First-principles data

Within GGA-PBEsol, Si2GeO6 in C222 ((100) in-plane biaxial strain of +1.5%) is found to have a V/N of 15.1 Å³ per atom.
Within PET-OMAD-S (machine-learned potential), Cd2ZnSeTe2 in P3m1 is found to have a ΔE_f of -0.42 eV atom⁻¹.
Within HSE06, wurtzite indium mononitride (under uniaxial strain of +1.5% in the [1-100] direction, other dimensions fixed) is found to have a calculated electronic band gap of 0.43 eV. When unstrained InN (P63mc) is measured, the band gap is 0.7 eV (photoluminescence).
Within GFN1-xTB (tight binding), WMoS2Se2 in P-6m2 (+1.5% uniaxial strain along [1-100]) is found to have a V/N of 18.4 Å³ per atom.
Within r²SCAN, TiZr5N6 in P-6m2 is found to have a calculated density of 6.974 g/cm3, a ⟨d_NN⟩ of 2.263 Å, a lattice parameter a of 3.149 Å, a lattice constant c of 16.30 Å and a mean Ti-site bond distance (CN = 6) of 2.213 Å.
4H-SiC in P63mc (started as P63mc (form 1)) was studied in non-SCC DFTB (tight binding), where its V/N equals 10.5 Å³ per atom. Experimentally, SiC (R3m) has a volume of 10.36 Å³/atom (diffraction).
Within PBE0@PBE, hafnium(IV) silicate (HfSiO4) in Cmmm (under 4.5 GPa) is found to have a calculated minimum vertical band gap of 4.531 eV.
MnWSi2 in Amm2 was studied in revPBE, where its DOS within ~0.2 eV of E_F equals 0.662 states/eV per atom and its average Fermi velocity equals 2.576 10⁵ m/s.
Within PET-MAD-S 1.6 (machine-learned potential), a sheet of CdPb5O6 (+1% uniaxial strain in its plane, at right angles to a shortest lattice vector) is found to have an E_strain of 0.094 meV per atom and a uniaxial stress (tension positive) of 0.076 N/m.
Bi2CrCoO6 in P4mm was studied in GGA-PBEsol, where its V/N equals 11.3 Å³ per atom.
Within GGA-PBE, CaAl2Si2 in P-3m1 (+2% biaxial strain in the (0001) plane) is found to have a lowest optical phonon frequency at Γ (imaginary shown as negative) of 107.9 cm-1.
W2S3Te in P3m1 was studied in GLLB-SC, where its calculated minimum vertical band gap equals 1.242 eV.